## CoTe (space group P63/mmc)
DFT (LDA) results
volume: 16.8 Å³ per atom

## monoclinic ordered Ga0.4Al0.6As (space group Cm, #8), -2.4% uniaxial deformation along [100]
HSE03 results
volume: 22.7 Å³ per atom

## orthorhombic FrMnBr2Cl (space group Cmcm, #63)
DFT-r2SCAN results
remark: not the ground state
volume: 33.0 Å³ per atom

## cubic calcium indium oxide Ca3InO (space group Pm-3m, #221)
DFT-r2SCAN results
volume: 23.0 Å³ per atom

## trigonal zirconium niobium aluminum carbide ZrNbAlC (space group P-3m1, #164)
DFT-PBEsol results
volume: 15.6 Å³ per atom

## orthorhombic Fe-In compound FeIn2 (space group Fmmm, #69)
DFT-r2SCAN results
remark: not the ground state
volume: 19.8 Å³ per atom

## monoclinic ordered Sr0.5Ca0.5GeSe2 (space group P2/m, #10), (001) in-plane biaxial strain of +1.2%
optB88-vdW results
volume: 26.4 Å³ per atom

## ilmenite-type MgGeO3 (space group R-3), -3% biaxial strain in the (10-10) plane
DFT-r2SCAN results
volume: 9.3 Å³ per atom
experiment: unstrained MgGeO3 (R-3): volume = 9.67 Å³/atom (diffraction)

## monoclinic B5N2SbPAs (space group Cm, #8)
r2SCAN+SOC results
volume: 10.6 Å³ per atom

## tetragonal scandium sodium telluride ScNaTe2 (space group P-42_1m, #113)
PET-OMAD-S (machine-learned potential) results
volume: 28.0 Å³ per atom

## trigonal scandium silver sulfide ScAgS2 (space group P-3m1, #164)
DFT-PBEsol results
volume: 18.3 Å³ per atom

## CuAgSe4O10 (space group P-1)
MACE-MPA-0+D3(BJ) (machine-learned potential) results
volume: 15.0 Å³ per atom